LDA run on CdHg4Se2Te3 [R3m] finished: theoretical band gap = 0.00 eV
HSEsol run on CaPtAl [Pnma], (100) surface, 3.5 Å film finished: theoretical band gap = 0.00 eV
HISS run on cubic perovskite SrFeO3 [Pm-3m] finished: theoretical band gap = 0.00 eV [experiment: SrFeO3 (Pm-3m): band gap 0.0 eV (film, ellipsometry)]
HSE run on Ga2GeSr2(010) slab [C2/m], 8.4 Å film finished: theoretical band gap = 0.00 eV
r²SCAN run on GeHf, thin (001)-oriented layer, about 10 Å thick, with Si for the outermost Ge finished: theoretical band gap = 0.00 eV
rSCAN run on Al3AsSb2(10-10) slab [P6_3mc], 7.3 Å film finished: theoretical band gap = 1.22 eV
GGA-PBEsol run on BrHNa2O(010) slab [P2_1/m], 3.7 Å film (remark: doubtful: this method may have relaxed the cell to another structure than the given one) finished: theoretical band gap = 3.57 eV
GGA-PBEsol run on GaMgSc, thin (110)-oriented layer, about 9 Å thick, with La for the outermost Sc finished: theoretical band gap = 0.00 eV
r²SCAN run on AgN2NaO4(100) slab [Fdd2], 3.8 Å film finished: theoretical band gap = 2.59 eV
OFR2 run on AlInPt4Y2(10-10) slab [P-3m1], 11.5 Å film finished: theoretical band gap = 0.00 eV
HSE run on Sr2AgCuO4 [P4/mmm] finished: theoretical band gap = 0.00 eV
LDA run on B2Ca2Ru4SiSn3 [I4mm] finished: theoretical band gap = 0.00 eV
HSE run on Co2Fe6Pt [Immm] finished: theoretical band gap = 0.00 eV
PBEsol+DMFT run on MnCo3Ga4 [P4/mmm], (110) surface, 5.9 Å film finished: theoretical band gap = 0.00 eV
HSE run on Ga2S2Se [I4_1md] finished: theoretical band gap = 3.51 eV
GGA-PBEsol run on Mg5S6Sr [C2/m] finished: theoretical band gap = 3.06 eV
LDA run on Al2As3Ga(100) slab [Pmn2_1], 6.0 Å film finished: theoretical band gap = 0.35 eV
HLE16 run on Hf3S3Se2Te [R3], nanosheet, 1 layer finished: theoretical band gap = 0.91 eV
HSE run on α-N2SZr2(11-20) slab, 7.2 Å film finished: theoretical band gap = 1.81 eV [experiment: N2SZr2 (P63/mmc): optical gap 2.9 eV (film, nanostructure, 99 nm, ellipsometry)]
HSE run on α-manganous sulfide [Fm-3m] (remark: doubtful) finished: theoretical band gap = 1.02 eV
r²SCAN run on Ga4TbTi2(101) slab [I4/mmm], 4.2 Å film finished: theoretical band gap = 0.00 eV
r²SCAN run on Cs4HgP2(11-20) slab [R-3m], 12.2 Å film finished: theoretical band gap = 0.76 eV
LDA run on CI2Y2 [P-3m1], nanosheet, 2 layers finished: theoretical band gap = 0.37 eV
HSE06+D3 run on Pt2Se5TeZr [Cm], nanosheet, 3 layers finished: theoretical band gap = 0.86 eV